Calculated properties

β-WB (space group Cmcm), +0.8% uniaxial strain along [010]; BEEF-vdW; electronic DOS in a window of about ±0.2 eV centered on the Fermi energy: 0.422 states/eV per atom; Fermi-surface average of vF: 6.325 10⁵ m/s; E_strained − E_unstrained: 0.733 meV per atom; applied uniaxial stress (σ > 0 for tension): 2.515 GPa
indium bismuthide (InBi) (space group C2/m); DFT-r2SCAN; atomic volume: 29.9 Å3/atom [experiment: InBi (P4/nmm): volume = 29.88 Å³/atom (diffraction)]
InGa4P2As3 (space group Imm2); DFT-PBEsol; directional harmonic mean hole mass ⟨1/mh*⟩⁻¹: 0.102 m_e
Ti₂PtPdGa₂ (space group P6̄m2); HSEsol; theoretical bandgap: 0.00 eV
PbVO3 (space group P21/m), spins ferromagnetic; DFT-HSE06 (remark: doubtful: it includes the strain energy of another functional's geometry); ΔHf: -2.11 eV atom⁻¹
CdSr₂RhO₅ (space group Immm); DFT-r2SCAN; atomic volume: 14.2 Å3/atom
Sr₂MgBr₆ (space group C2/m); r²SCAN+D3(BJ); ΔHf: -2.34 eV atom⁻¹
Ta₆InBi (space group Pm3̄); PET-MAD-S 1.6 (machine-learned potential); atomic volume: 18.8 Å3/atom